Computed values

* Y-123 (yttrium barium copper oxide): revTPSS K_0 127 GPa [observed: bulk modulus 114.8 GPa (single crystal, high-pressure X-ray diffraction)]
* CuMnO2 in C2/m: BEEF-vdW K_0 96 GPa [observed: bulk modulus 116 GPa (monoclinic distorted delafossite, powder, synchrotron XRD in diamond anvil cell)]
* B2 cesium bromide: r²SCAN0 K_0 16 GPa [observed: bulk modulus 15.5 GPa (CsCl type, mean cation polyhedral modulus, equals crystal's by symmetry)]
* hexagonal WB4 (tungsten tetraboride) in P6_3/mmc: r²SCANh K_0 313 GPa [observed: WB4 (hexagonal hP10, P63/mmc): bulk modulus 262.5 GPa (single crystal, 295 K, single-crystal X-ray diffraction under pressure to 54 GPa)]